DFT results

formula & symmetry & case & functional & remark & result & observed \\
\hline
BiMo2N6Y & C2/c & - & MN15-L & - & reciprocal of the direction-averaged inverse hole effective mass 0.911 m_0 & - \\
LiO4PZn(100) surface & I-4 & 7.1 Å thick layer & PBEsol & - & surface energy σ 0.65 J/m^2 & - \\
Cr6Nb2Sn & Immm & - & r2SCAN & - & cell volume per atom 13.8 Å^3/atom & - \\
ordered GaTe0.125Se0.75S0.125 & P3m1 & neutral gallium vacancy (VGa) (site 2 of 8), supercell size: 48 atoms & r2SCAN+D3(BJ) & - & average outward breathing displacement of the defect's nearest neighbours -0.271 Å; maximum change in position of a host atom 1.259 Å & - \\
lonsdaleite (C) & P63/mmc & - & r2SCAN & - & unit-cell edge length a 2.505 Å; unit-cell edge length c 4.172 Å; density ρ 3.518 g/cc; mean nearest-neighbour (NN) spacing 1.538 Å; average distance from C to its 4 nearest neighbors 1.544 Å & a = 2.52, c = 4.12 Å (diffraction); C (phase not stated): density = 3.5 g/cm³ (293 K, higher of two allotrope values) \\
Pd6CuAl2 & Fmmm & - & LDA (VWN) & - & average DOS within approximately ±0.2 eV of the Fermi level 0.345 states/eV per atom & - \\
marcasite FeS2 & Pnnm & - & LDA & - & calculated largest eigenvalue gap in the neighborhood of the Fermi level 0.891 eV; calculated HOMO-LUMO gap 0.891 eV & - \\
CaYAgS3 & P21/m & - & HSE06 & - & cell volume per atom 22.3 Å^3/atom & - \\
Cr2O11Ta2 & R-3m & - & HSE06+D3 & - & cell volume per atom 14.6 Å^3/atom & - \\
Sr2NF & - & (001) film, about 13 Å thick, with Br for the outermost F & r2SCAN & - & electron affinity χ 2.54 eV & - \\
Se5SiY5(100) surface & C2/m & 12.1 Å thick layer & HISS & doubtful & vacuum work function 3.17 eV & - \\
PtPd2Ge4 & R-3m & (11-20) surface, 9.8 Å film & optB88-vdW & - & calculated E_gap 0.00 eV & - \\